tetragonal niobium zirconium chromium nitride (NbZrCrN$_{3}$) (space group I4mm, #107), -0.5% biaxial strain in the (001) plane by GGA-PBE → magnetization M 0.0 μB per atom
cubic CsPbBr$_{3}$, +0.75% shear strain between [001] and [110] by PBE+SOC → effective mass of electrons 0.12 m0
cubic Cu$_{4}$In$_{7}$Sn intermetallic (space group P-43m, #215) by MACE-MPA-0 (machine-learned potential) → bulk modulus B$_{0}$ 55 GPa
hexagonal potassium manganese telluride (K$_{6}$MnTe$_{4}$) (space group P6$_{3}$mc, #186), no spin by GGA-PBEsol → a 10.72 Å, c-axis length 8.240 Å, density 3.239 g/cm^3, mean nearest-neighbor separation 3.045 Å [experiment: K6MnTe4 (P63mc): a = 10.911, c = 8.387 Å (diffraction)]
monoclinic ZrW$_{2}$Mo intermetallic (space group P2/m, #10), +3% shear strain between [001] and [010] by PET-OMat-S (machine-learned potential) → E$_{strain}$ 3.155 meV atom⁻¹, shearing stress 1.994 GPa
tetragonal ordered Rb$_{0.5}$Li$_{0.5}$Au (space group P4/mmm, #123) by GGA-PBEsol (remark: without LO-TO splitting) → highest optical phonon frequency at Γ 295 cm-1
orthorhombic Mn2SeSO8 (space group #38), +2% (001) biaxial strain by GGA-PBE → hole effective mass (harmonic mean over directions) 1.162 m0, maximum atom-resolved spin moment 4.511 μ_B, E$_{strain}$ 3.017 meV atom⁻¹, direction-averaged in-plane stress σ$_{ip}$ (positive for tension) 2.038 GPa
tetragonal Ba$_{5}$OSe$_{4}$ (space group I4/mmm, #139) by SevenNet-l3i5 (machine-learned potential) → min. optical phonon freq. at Γ (imag. as negative) -144.4 cm-1
cubic yttrium fluoride (YF$_{3}$) (space group Pm-3m, #221) by r²SCAN → bulk modulus B$_{0}$ 77 GPa
cubic ordered Cd$_{0.5}$Zn$_{0.5}$Al$_{2}$O$_{4}$ (space group F-43m, #216), +1.5% uniaxial strain along [110] by GGA-PBE (remark: doubtful) → hole effective mass (harmonic mean over directions) 0.889 m0
beta-Sn$_{3}$N$_{4}$ by GGA-PBEsol → a 8.833 Å, c-axis length 3.435 Å, density 5.897 g/cm^3, mean nearest-neighbor separation 2.030 Å [experiment: Sn3N4 (γ, spinel, Fd-3m): density = 7.42 g/cm³]
CuAu-type CuInSe$_{2}$, at 1 GPa by vdW-DF2 (remark: without LO-TO splitting) → highest optical phonon frequency at Γ 185 cm-1 [experiment: CuInSe2 (I-42d) at ambient pressure: highest zone-centre phonon = 212 cm⁻¹ (unpolarised far-infrared reflectivity)]
rhombohedral gadolinium indium nitride (GdInN$_{2}$) (space group R-3m, #166), +3% biaxial strain in the (0001) plane, other dimensions held by GGA-PBE → maximum atom-resolved spin moment 6.755 μ_B, E$_{strain}$ 27.35 meV atom⁻¹, direction-averaged in-plane stress σ$_{ip}$ (positive for tension) 9.838 GPa
Cs2ZnS2 (space group Ibam) by revPBE → theoretical minimum direct energy gap 2.760 eV
monoclinic indium gallium aluminum phosphide (InGaAlP$_{3}$) (space group Cm, #8), +0.8% biaxial strain in the (100) plane by PBE0@PBE → theoretical E$_{gap}$ 2.9 eV
thortveitite-type Y$_{2}$Si$_{2}$O$_{7}$, +1.6% biaxial strain in the (100) plane by GGA-PBE → theoretical minimum direct energy gap 4.815 eV
trigonal hafnium titanium vanadium telluride (HfTiVTe$_{6}$) (space group P3m1, #156) by LDA → magnetization M 0.1 μB per atom
Ge7Si (space group Amm2), +4.5% shear strain between [001] and [100] by PET-OMAD-S (machine-learned potential) → E$_{strain}$ 7.294 meV atom⁻¹, shearing stress 2.306 GPa
hexagonal scandium aluminum arsenide (ScAl$_{2}$As$_{3}$) (space group P-6m2, #187), on the lattice of ScAl2P3 by GGA-PBE → DOS near E$_{F}$ (about ±0.2 eV) 0.225 states/eV per atom
Ru4Ir (space group P-3m1), -1% uniaxial strain along [0001] by LDA → DOS near E$_{F}$ (about ±0.2 eV) 0.819 states/eV per atom
hexagonal zinc scandium lead oxide (ZnSc$_{2}$PbO$_{6}$) (space group P-6m2, #187) by WC (remark: doubtful) → DOS near E$_{F}$ (about ±0.2 eV) 0.118 states/eV per atom
rhombohedral magnesium gallium oxide (MgGa$_{2}$O$_{4}$) (space group R3m, #160) by MACE-MPA-0+D3(BJ) (machine-learned potential) → enthalpy of formation -2.4 eV per atom
tetragonal cadmium tin selenide (CdSnSe$_{2}$) (space group P4mm, #99) by rev-vdW-DF2 → DOS near E$_{F}$ (about ±0.2 eV) 0.219 states/eV per atom, average v$_{F}$ 4.428 10⁵ m/s
Re3Mn3In2C2 (space group P-4m2), -4.5% biaxial strain in the (001) plane by GGA-PBEsol (remark: not the ground state) → volume 12 Å³ per atom